Computed values

* InAl2P3 [P3m1], -1% uniaxial strain along [1-100]: GW (G0W0@PBE) calculated band gap 1.78 eV
* orthorhombic Ga2ZnS2Se2 [Cmm2]: GGA-PBEsol calculated band gap 1.39 eV
* silicon clathrate VIII, at 2 GPa: PBE0@PBE calculated band gap 2.49 eV; vs experimental value: Si (diamond cubic, Fd-3m) at ambient pressure: band gap 1.12 eV (300 K, absorptance spectroscopy with Tauc analysis)
* Sb2STe2, two-dimensional (2D) nanosheet, -1.2% biaxial strain in its plane: PBE0@PBE calculated band gap 2.09 eV